Calculated properties

Crystal, Space group, System, Functional, Computed bandgap [eV], measured
Mg2AgGaTe3Se, Cm, -, HSE, 2.16, -
Zn5In2S8, I-4m2, +1.6% uniaxial strain along [110], mBJ, 2.72, unstrained Zn5In2S8 (hexagonal): band gap 2.84 eV
CoPd2Ni2, I4mm, -, PBEsol+DMFT, 0.00, -
Li2TlGaSe4, C2, -, GGA-PBEsol, 1.30, -
2H-tungsten telluride, -, -, DFT-LDA, 0.86, "WTe2 (1T' monolayer, Pmn21): band gap 0.06 eV (monolayer, film, ARPES)"
InGa3Sb3As, R3m, -, GGA-PBEsol, 0.00, -
wurtzite beryllia, P63mc, -3.6% axial strain in the [1-100] direction, HSE12s, 10.13, "unstrained BeO (bromellite, P63mc): band gap 10.2 eV"
IGZO, R3m, (11-20) in-plane biaxial strain of -1.5%, DSH, 4.19, unstrained InGaZnO4 (phase not stated): band gap 3.4 eV
chalcopyrite zinc germanium arsenide, I-42d, (100) in-plane biaxial strain of +3%, PBEsol0, 1.06, unstrained ZnGeAs2 (I-42d): band gap 1.15 eV
CaBiSe2Br, C2/m, -, HSE, 2.28, -
Sr2GaSiAs, P21/m, -, HSE, 0.37, -
C4H6O2, P21/c, at 6 GPa, evGW0@r²SCAN, 8.55, -